Q: What does PBEsol give for Co (space group Pm-3n, #223)?
A: The density of states within about 0.2 eV of the Fermi level is 1.186 states/eV per atom, the spin polarisation near the Fermi level is -76.12 % and the largest spin moment on one atom is 1.683 μB.
Measurements on Co (phase not stated) find an ordered moment of 1.71 μB (for Co, spin moment, 3d plus 4s, neutron diffraction).

Task: estimate the PBEsol result for CoMg2Sc2 (space group I4/mmm, #139) (at 8 GPa).
Answer: spin polarisation near the Fermi level 0.19 %, magnetocrystalline anisotropy (positive for an easy axis) 0.001 meV/atom, magnetocrystalline anisotropy per volume (positive for an easy axis) 0.006 MJ/m³ and orbital moment of the most magnetic element 0.027 μB

Task: estimate the r2SCAN result for Ni3Li3Ga2 (space group Pmmm).
Answer: bulk modulus 94 GPa

Q: What does HSE06 give for Si2CSn (space group Pmm2)?
A: The calculated band gap is 0.0 eV.

Q: What does r2SCAN give for MoPt2-type Pt2V (space group Immm, #71)?
A: The volume is 14 Å³ per atom.
In the lab, it shows a volume of 14.39 Å³/atom (diffraction).

Q: What does HSEsol give for O4TiV (space group P212121, #19)?
A: The magnetic moment is 0.2 μB per atom.

Task: estimate the HSE06 result for Ag2LiSe4Ta (space group C2, #5) (remark: doubtful: it includes the strain energy of another functional's geometry).
Answer: energy relative to the P-42m order 228.1 meV/atom

Task: estimate the HISS result for HfMo8 (space group I4/mmm).
Answer: volume 16 Å³ per atom

Q: What does r2SCAN give for LuNiRh2 (space group P4/mmm, #123)?
A: The formation energy is -0.5 eV per atom.

Q: What does PBEsol give for RuCo3Ge3Si (space group R3)?
A: The magnetic moment is 0.1 μB per atom.

Task: estimate the WC result for ScPt2Au (space group P4/mmm).
Answer: volume 16 Å³ per atom

Task: estimate the WC result for Mg2NaAlTe4 (space group I-42m) (remark: doubtful: it includes the strain energy of another functional's geometry).
Answer: formation energy -0.7 eV per atom

Q: What does RPA@r²SCAN give for L12 GeNi3 (space group Pm-3m, #221)?
A: The formation energy is -0.3 eV per atom.
When GeNi3 (Pm-3m) is measured, the formation enthalpy is -117 kJ/mol.

Task: estimate the PBEsol result for CrO6Sr2Ta (space group Fm-3m, #225) (spins alternating (111) planes).
Answer: volume 12 Å³ per atom

Q: What does r²SCAN0 give for AlGaMgS3Se (space group Cm, #8) (remark: doubtful: it includes the strain energy of another functional's geometry)?
A: The energy relative to the P1 order is 18.67 meV/atom.

Q: What does PBEsol give for Ba2FeO6Ta (space group P4/mmm, #123) (P4/mmm order with 67% unlike pairs) (remark: not the ground state)?
A: The magnetic moment is 0.4 μB per atom.

Task: estimate the PBEsol result for B4Fe2V (space group Immm, #71).
Answer: magnetic moment 0.3 μB per atom

Task: estimate the PBEsol result for NbV4Ir (space group F-43m).
Answer: Poisson's ratio (Hill average) 0.337, longitudinal speed of sound in a polycrystal 5.851 km/s, transverse speed of sound in a polycrystal 2.902 km/s and elastic Debye temperature 404.1 K

Task: estimate the HSE06 result for CrMo3V8 (space group C2/m, #12) (+0.5% biaxial strain in the (100) plane).
Answer: density of states within about 0.4 eV of the Fermi level 0.848 states/eV per atom, energy relative to the unstrained cell 0.717 meV/atom and mean in-plane stress, positive in tension 1.644 GPa

Q: What does HSE06 give for GeMgP2 (space group I-42d, #122) (+1% biaxial strain in the (001) plane)?
A: The calculated smallest direct gap is 2.026 eV, the hole mass (harmonic mean over directions) is 0.297 m_e, the median energy of the optical transitions is 5.350 eV, the energy relative to the unstrained cell is 1.112 meV/atom and the mean in-plane stress, positive in tension is 0.850 GPa.
Measurements on unstrained GeMgP2 (sphalerite, F-43m) find a band gap of 2.0 eV.

Q: What does AM05 give for a sheet of AgAs2BiSe6?
A: The calculated smallest direct gap is 0.546 eV.

Q: What does PBEsol give for CuGaO2 (space group Pna21) (-0.8% biaxial strain in the (010) plane)?
A: The energy relative to the unstrained cell is 0.696 meV/atom and the mean in-plane stress, positive in tension is -1.034 GPa.

Q: What does r2SCAN give for ClMgO6Tl (space group P312, #149)?
A: The lattice constant c is 4.605 Å.

Q: What does r2SCAN give for Sn2Pb2SSe3 (space group P3m1) (at 4.5 GPa)?
A: The hole mass (harmonic mean over directions) is 0.169 m_e.